First-principles data

TiV3 (Fm-3m) by r2SCAN → E_f 0.08 eV atom⁻¹
rhombohedral BaCaPBr (R3m, no. 160) by GLLB-SC (remark: doubtful) → harmonic mean of the directional hole effective masses 1.109 m0
Bi2O2Se (I4/mmm), at 10 GPa by r2SCAN → lattice parameter a 3.802 Å, cell length c 11.75 Å, ρ_calc 10.34 g/cm3, nearest-neighbor distance averaged over all atoms 2.458 Å, smallest first-neighbour distance of selenium 3.170 Å, first-shell Se bond distance (max.) 3.802 Å; vs observed: Bi2O2Se (body-centred tetragonal layered, I4/mmm) at ambient pressure: a = 3.89 Å (X-ray diffraction)
gamma-H2CdO2, +2% biaxial strain in the (001) plane by evGW@r²SCAN → computed VBM–CBM gap 4.54 eV; vs observed: H2CdO2 (P-3m1): band gap = 4.45 eV (nanostructure, 40 nm, optical absorption)